First-principles data

Experiment gives unstrained K3VO4 (I-42m) a volume of 17.82 Å³/atom (diffraction). We ran r2SCAN on K3VO4 in I-42m (+2% biaxial strain in the (001) plane) and found that its V/N is 20 Å³/atom. In the lab, unstrained Bi2SeO5 (Aem2) shows a volume of 15.91 Å³/atom (293 K, diffraction). When alpha-Bi2SeO5 (uniaxially strained by +1.6% along [001]) is calculated with r²SCAN+D3(BJ)-ATM, the V/N is 16 Å³/atom. We ran PBEsol on Cu3Ni in R-3m and found that its V/N is 11 Å³/atom. We ran PET-OMAD-S (machine-learned potential) on RuPt in Pm-3m, No. 221 and found that its V/N is 15 Å³/atom. We ran HSE06 on Tl2H2I3Br in Fmm2, No. 42 (-0.5% isotropic strain within the (001) plane) and found that its V/N is 34 Å³/atom. When NbRhGe in F-43m is calculated with PET-OMAD-S (machine-learned potential), the V/N is 17 Å³/atom. We ran PBEsol on PbAg2S2 in P-3m1, No. 164 and found that its V/N is 21 Å³/atom. We ran LDA on ordered InAs0.5Sb0.5 in P3m1, No. 156 and found that its V/N is 30 Å³/atom. When Hf2NiGa in P4/mmm, No. 123 is calculated with r²SCAN+rVV10, the V/N is 17 Å³/atom. When Zr2TiZn in P4/mmm, No. 123 is calculated with PET-MAD-S 1.6 (machine-learned potential) (remark: doubtful: it relaxed to a cell whose proportions differ from the given one's by over 8%), the V/N is 20 Å³/atom. When CSe in Pnma, No. 62 (pressure: 1.5 GPa) is calculated with HSE06+D3, the V/N is 25 Å³/atom. When ordered Ga0.75Al0.25P0.5As0.5 in Pmm2, No. 25 (pressure: 1.5 GPa) is calculated with r²SCAN+D3(BJ), the V/N is 21 Å³/atom.